DFT results

Crystal & Space group & System & Theory & Remark & Result & expt. \\
\hline
tetragonal Cr$_4$Ir$_3$Rh & I4/mmm & - & r2SCAN meta-GGA & - & N(E) within ~0.4 eV of E$_F$ 0.970 states/eV per atom; highest Gamma-point phonon wavenumber of the calculated cell 236.6 cm⁻¹ & - \\
cubic In$_4$Au$_4$BiSb$_3$ & P-43m & - & DFT-LDA & doubtful & N(E) within ~0.4 eV of E$_F$ 0.557 states/eV per atom & - \\
tetragonal Ir$_2$Co$_4$AlGa$_5$ & I4/mmm & - & DFT-LDA & - & N(E) within ~0.4 eV of E$_F$ 0.505 states/eV per atom; spin polarisation in the vicinity of the Fermi level 2.89 %; highest spin moment of any atom 0.108 Bohr magnetons & - \\
orthorhombic Ba$_3$Mg$_4$O$_7$ & Immm & - & HSE06 hybrid DFT & - & N(E) within ~0.4 eV of E$_F$ 0.076 states/eV per atom & - \\
monoclinic Lu$_2$PdPtP$_2$ & Cm & - & DFT (PBEsol) & - & N(E) within ~0.4 eV of E$_F$ 0.377 states/eV per atom; highest Gamma-point phonon wavenumber of the calculated cell 381.9 cm⁻¹; ΔH$_{mix}$ relative to LuPtP (P-6m2) and LuPdP (P-6m2) -0.006 meV per atom & - \\
monoclinic Co$_2$AgAl$_2$ & Cm & - & r2SCAN meta-GGA & - & N(E) within ~0.4 eV of E$_F$ 0.530 states/eV per atom; spin polarisation in the vicinity of the Fermi level -38.63 %; highest spin moment of any atom 1.633 Bohr magnetons & - \\
rhombohedral Pd$_3$Te$_2$ & R32 & - & r2SCAN+SOC & - & N(E) within ~0.4 eV of E$_F$ 0.357 states/eV per atom & - \\
HfZrMoN3 & P63mc & - & LAK & - & N(E) within ~0.4 eV of E$_F$ 0.473 states/eV per atom & - \\
orthorhombic Fe$_6$Co$_3$Ni & Amm2 & - & SOGGA & - & N(E) within ~0.4 eV of E$_F$ 1.036 states/eV per atom; spin polarisation in the vicinity of the Fermi level -38.49 %; highest spin moment of any atom 2.555 Bohr magnetons & - \\
monoclinic La$_2$AgF$_8$ & C2/m & - & mBEEF & - & N(E) within ~0.4 eV of E$_F$ 0.248 states/eV per atom & - \\
monoclinic Ti$_4$Co$_7$Ni & P2/m & - & r2SCAN meta-GGA & - & N(E) within ~0.4 eV of E$_F$ 1.307 states/eV per atom & - \\
B12SiC & R3m & - & r2SCAN meta-GGA & - & N(E) within ~0.4 eV of E$_F$ 0.191 states/eV per atom; highest Gamma-point phonon wavenumber of the calculated cell 1090 cm⁻¹ & - \\
tetragonal CaTaO$_3$ & P4/mbm & - & r2SCAN+D3(BJ)-ATM & - & N(E) within ~0.4 eV of E$_F$ 0.254 states/eV per atom & - \\
hexagonal Co$_9$Ni$_2$Ir & P-62m & - & PBEsol+SOC & - & N(E) within ~0.4 eV of E$_F$ 1.095 states/eV per atom; highest spin moment of any atom 1.664 Bohr magnetons; largest orbital moment magnitude on any atom 0.079 Bohr magnetons & - \\
ZrNb2AlC2 & P63/mmc & - & r2SCAN meta-GGA & - & N(E) within ~0.4 eV of E$_F$ 0.286 states/eV per atom & - \\
triclinic ScAu$_4$Zn & P-1 & - & optPBE-vdW & - & N(E) within ~0.4 eV of E$_F$ 0.388 states/eV per atom & - \\
monoclinic Hf$_2$InN$_2$ & P2/m & - & r2SCAN+D3(BJ) & - & N(E) within ~0.4 eV of E$_F$ 0.261 states/eV per atom; Hill shear modulus 65.97 GPa; Hill-averaged Young's modulus 158.5 GPa; highest Gamma-point phonon wavenumber of the calculated cell 644.1 cm⁻¹; Voigt-Reuss-Hill Poisson ratio ν$_{VRH}$ 0.201; longitudinal sound speed in the polycrystalline material 4.165 km s⁻¹ & - \\
trigonal HfTi$_2$Au$_9$ & P-3m1 & - & optB88-vdW & - & N(E) within ~0.4 eV of E$_F$ 1.117 states/eV per atom; spin polarisation in the vicinity of the Fermi level 33.09 %; highest spin moment of any atom 1.345 Bohr magnetons & - \\
trigonal Ti$_2$CrN & P-3m1 & - & PBEsol+SOC & - & N(E) within ~0.4 eV of E$_F$ 0.809 states/eV per atom; highest spin moment of any atom 1.788 Bohr magnetons; largest orbital moment magnitude on any atom 0.009 Bohr magnetons & - \\
monoclinic Ba$_3$SrZn$_4$In$_4$ & Pm & - & DFT (PBEsol) & - & N(E) within ~0.4 eV of E$_F$ 0.630 states/eV per atom; Hill shear modulus 16.81 GPa; Hill-averaged Young's modulus 43.26 GPa; highest Gamma-point phonon wavenumber of the calculated cell 143.2 cm⁻¹; ΔH$_{mix}$ relative to BaZnIn (C2/m) and SrZnIn (C2/m) 5.069 meV per atom; Voigt-Reuss-Hill Poisson ratio ν$_{VRH}$ 0.287 & - \\
monoclinic Ti$_2$MoAl$_3$ & P2/m & - & WC & - & N(E) within ~0.4 eV of E$_F$ 0.633 states/eV per atom & - \\
tetragonal Ti$_3$Mo$_2$Al & P4/mmm & - & r2SCAN+SOC & - & N(E) within ~0.4 eV of E$_F$ 0.963 states/eV per atom & - \\
tetragonal Pd$_3$CuZn$_2$ & P4/mmm & - & r2SCAN meta-GGA & - & N(E) within ~0.4 eV of E$_F$ 0.265 states/eV per atom & - \\
orthorhombic FeCo$_5$Al$_3$Si$_3$ & Imm2 & - & AM05+SOC & - & N(E) within ~0.4 eV of E$_F$ 0.566 states/eV per atom; highest spin moment of any atom 0.508 Bohr magnetons; largest orbital moment magnitude on any atom 0.017 Bohr magnetons & - \\
monoclinic In$_2$B$_5$N$_4$As$_3$ & Cm & - & r2SCAN+SOC & - & N(E) within ~0.4 eV of E$_F$ 0.167 states/eV per atom & - \\
trigonal BaLaZn$_2$In$_2$ & P-3m1 & - & AM05 & - & N(E) within ~0.4 eV of E$_F$ 0.510 states/eV per atom & - \\
cubic MgInGa$_4$S$_8$ & F-43m & uniaxial [111] strain of -3%, laterally clamped & HSE06 hybrid DFT & - & N(E) within ~0.4 eV of E$_F$ 0.154 states/eV per atom; energy difference ΔE with respect to the unstrained lattice 7.128 meV per atom; stress along the uniaxial loading direction (positive for tension) -3.829 GPa & - \\
trigonal TiMo$_3$S$_4$Te$_4$ & P3m1 & +0.5% [11-20] uniaxial strain & OFR2 & - & N(E) within ~0.4 eV of E$_F$ 0.344 states/eV per atom & - \\
tetragonal Cu$_2$GaBO$_4$ & I-4 & - & PBEsol+D3(BJ) & - & N(E) within ~0.4 eV of E$_F$ 0.659 states/eV per atom & - \\
hexagonal Hf$_2$V$_3$NbN$_6$ & P-6m2 & - & DFT (PBEsol) & - & N(E) within ~0.4 eV of E$_F$ 0.419 states/eV per atom; Hill shear modulus 172.7 GPa; Hill-averaged Young's modulus 436.9 GPa; elastic stiffness coefficient c$_{11}$ 563.4 GPa; elastic stiffness coefficient c$_{12}$ 177.8 GPa; elastic stiffness coefficient c$_{13}$ 163.2 GPa & - \\
body-centered cubic V & - & - & r2SCAN meta-GGA & - & N(E) within ~0.4 eV of E$_F$ 1.612 states/eV per atom; Hill shear modulus 29.99 GPa; Hill-averaged Young's modulus 85.58 GPa; elastic stiffness coefficient c$_{11}$ 275.9 GPa; elastic stiffness coefficient c$_{12}$ 153.6 GPa; elastic stiffness coefficient c$_{44}$ 17.81 GPa & shear modulus 46.7 GPa (A2), Young's modulus 127.6 GPa (isotropic), C11 228 GPa (single crystal, 298 K, adiabatic), C12 120.17 GPa (single crystal, 300 K, adiabatic), C44 43.36 GPa (298 K, ultrasonic pulse superposition) \\
orthorhombic Pt$_3$Ag & Cmmm & - & r2SCAN meta-GGA & - & N(E) within ~0.4 eV of E$_F$ 0.820 states/eV per atom; highest Gamma-point phonon wavenumber of the calculated cell 215.6 cm⁻¹ & - \\